Computed values

- Ni6PdMn in P-6m2: DFT (r2SCAN) lattice constant a 5.086 Å, lattice constant c 4.124 Å, density 9.230 g/cm³, mean distance to the nearest neighbour 2.494 Å, mean distance from Ni to its 12 nearest neighbours 2.534 Å
- Zn5Cd2BeTe8 in R3m: DFT (r2SCAN) lattice constant a 4.353 Å, lattice constant c 86.08 Å
- HgCu2SiS3Te in Cm, antimony-on-mercury substitution (Sb_Hg), site fraction 1/4: DFT (r2SCAN) lattice constant a 8.024 Å, lattice constant b 8.153 Å, lattice constant c 6.493 Å, mean distance from the doped site to its 4 nearest neighbours 2.772 Å, change in volume per atom 1.079 %
- In3SeF7 in P3m1: HSE06+D3 lattice constant a 6.856 Å, lattice constant c 5.768 Å, density 3.935 g/cm³, mean distance to the nearest neighbour 2.166 Å, mean spacing of the layers 5.768 Å
- TiCr2O4 in C2/c, gallium-on-titanium substitution (Ga_Ti), site fraction 1/4: DFT (r2SCAN) lattice constant a 8.196 Å, lattice constant b 8.152 Å, lattice constant c 6.240 Å, mean distance from the doped site to its 4 nearest neighbours 1.869 Å, change in volume per atom -9.939 %
- 211 MAX phase AlV2C, chlorine-on-carbon substitution (Cl_C), site fraction 1/8: DFT (r2SCAN) lattice constant a 2.924 Å, lattice constant c 13.13 Å, mean distance from the doped site to its 6 nearest neighbours 2.162 Å, change in volume per atom 2.915 %
- ordered Hg0.5Zn0.5Te in Pmn21: hybrid DFT (HSE06) lattice constant a 4.488 Å, lattice constant b 8.985 Å, lattice constant c 6.347 Å, density 6.762 g/cm³, mean distance to the nearest neighbour 2.702 Å, shortest distance between two atoms 2.657 Å
- pyrite IrO2, arsenic-on-iridium substitution (As_Ir), site fraction 1/16: DFT (r2SCAN) lattice constant a 4.873 Å, mean distance from the doped site to its 6 nearest neighbours 1.909 Å, change in volume per atom -0.471 %
- Sc3Ti5N8 in R-3m, O substituting for N (next to 3 Sc and 3 Ti), 12.5% O: DFT (r2SCAN) lattice constant a 6.108 Å, lattice constant c 14.99 Å, mean distance from the doped site to its 6 nearest neighbours 2.203 Å, change in volume per atom 0.065 %
- 2H-MoTe2, lead-on-molybdenum substitution (Pb_Mo), site fraction 1/8: r²SCAN+rVV10 lattice constant a 3.610 Å, lattice constant c 14.22 Å, mean distance from the doped site to its 6 nearest neighbours 3.014 Å, change in volume per atom 4.224 %
- TiHf2Ge2 in P4/mbm: DFT (r2SCAN) lattice constant a 6.908 Å, lattice constant c 3.751 Å, density 10.21 g/cm³, mean distance to the nearest neighbour 2.649 Å, shortest distance between two atoms 2.589 Å
- Nb3HfC4 in Cmmm, tantalum-on-niobium substitution (Ta_Nb) (site 1 of 2), site fraction 1/12: DFT (r2SCAN) lattice constant a 6.394 Å, lattice constant b 9.030 Å, lattice constant c 3.191 Å, mean distance from the doped site to its 6 nearest neighbours 2.225 Å, change in volume per atom -0.072 %
- Hf2PbCaO6 in Imm2: DFT (r2SCAN) lattice constant a 5.783 Å, lattice constant b 8.055 Å, lattice constant c 5.749 Å
- RuAl2 in Fddd: DFT (r2SCAN) lattice constant a 4.707 Å, lattice constant b 7.980 Å, lattice constant c 8.782 Å [experiment: a = 4.715 Å (on the paper's own axes)]
- WRh8 in I4/mmm: DFT (r2SCAN) lattice constant a 8.101 Å, lattice constant c 3.814 Å, density 13.36 g/cm³, mean distance to the nearest neighbour 2.659 Å, shortest distance between two atoms 2.633 Å
- Ba2Au3Ge in Pmm2: DFT (r2SCAN) lattice constant a 4.419 Å, lattice constant b 4.707 Å, lattice constant c 8.120 Å
- TbGa6 in P4/nbm, Al substituting for Ga (5-fold site), 1 in 24: DFT-PBEsol lattice constant a 5.856 Å, lattice constant c 7.550 Å, mean distance from the doped site to its 5 nearest neighbours 2.562 Å, change in volume per atom 0.339 %
- GaV2C in P63/mmc, germanium-on-gallium substitution (Ge_Ga), site fraction 1/8: DFT (r2SCAN) lattice constant a 2.925 Å, lattice constant c 12.69 Å, mean distance from the doped site to its 12 nearest neighbours 2.792 Å, change in volume per atom -0.089 %
- Hf4Co7Ge6 in Im-3m, Ta substituting for Hf, 1 in 8: DFT (r2SCAN) lattice constant a 7.763 Å, mean distance from the doped site to its 12 nearest neighbours 2.742 Å, change in volume per atom -0.609 %
- Cu6Ni6Co23Fe in P31m: DFT (r2SCAN) lattice constant a 4.290 Å, lattice constant c 24.40 Å
- Ir4LaSrGe4 in P4/mmm, silicon-on-germanium substitution (Si_Ge) (site 1 of 2), site fraction 1/16: DFT (r2SCAN) lattice constant a 4.198 Å, lattice constant c 10.65 Å, mean distance from the doped site to its 5 nearest neighbours 2.445 Å, change in volume per atom -0.323 %
- Sc2Ti2BiSb in I4mm, Pb substituting for Sb, 1 in 5: DFT (r2SCAN) lattice constant a 4.086 Å, lattice constant c 15.56 Å, mean distance from the doped site to its 9 nearest neighbours 2.951 Å, change in volume per atom 0.607 %
- Co2FeAl in Fm-3m, Ga substituting for Al, 1 in 8: DFT (r2SCAN) lattice constant a 5.661 Å, mean distance from the doped site to its 8 nearest neighbours 2.455 Å, change in volume per atom 0.094 %
- V2WNbS8 in Imm2, phosphorus-on-sulfur substitution (P_S) (site 2 of 4), site fraction 1/16: r²SCAN+D3(BJ) lattice constant a 3.251 Å, lattice constant b 23.94 Å, lattice constant c 5.638 Å, mean distance from the doped site to its 3 nearest neighbours 2.282 Å, change in volume per atom 1.183 %
- Zr3Fe2Rh in P4/mmm: DFT (r2SCAN) lattice constant a 3.219 Å, lattice constant c 9.735 Å
- Nb10Ge7 in P-31m: DFT (r2SCAN) lattice constant a 7.807 Å, lattice constant c 5.390 Å
- SnIn2SrO6 in R3, calcium-on-strontium substitution (Ca_Sr), site fraction 1/4: DFT (r2SCAN) lattice constant a 5.600 Å, lattice constant c 14.86 Å, mean distance from the doped site to its 6 nearest neighbours 2.407 Å, change in volume per atom -0.966 %
- ZrMgNa2Se4 in P2/m: DFT (r2SCAN) lattice constant a 6.816 Å, lattice constant b 3.932 Å, lattice constant c 7.219 Å
- PtNbSi in Pnma, iridium-on-platinum substitution (Ir_Pt), site fraction 1/8: DFT (r2SCAN) lattice constant a 6.465 Å, lattice constant b 3.811 Å, lattice constant c 7.368 Å, mean distance from the doped site to its 4 nearest neighbours 2.415 Å, change in volume per atom -0.412 %
- Al2Mo3NbC2 in P3m1, tin-on-aluminum substitution (Sn_Al) (next to 6 Al, 3 Mo and 3 Nb), site fraction 1/8: DFT (r2SCAN) lattice constant a 3.051 Å, lattice constant c 13.61 Å, mean distance from the doped site to its 12 nearest neighbours 2.956 Å, change in volume per atom 1.162 %
- SnIn6P4As2Sb in C2, pair in the middle configuration: DFT (r2SCAN) lattice constant a 6.112 Å, lattice constant b 42.48 Å, lattice constant c 6.113 Å, shortest distance between the two Sn atoms 6.049 Å
- SrZrP2O8 in P-1: hybrid DFT (HSE06) lattice constant a 5.141 Å, lattice constant b 7.783 Å, lattice constant c 7.984 Å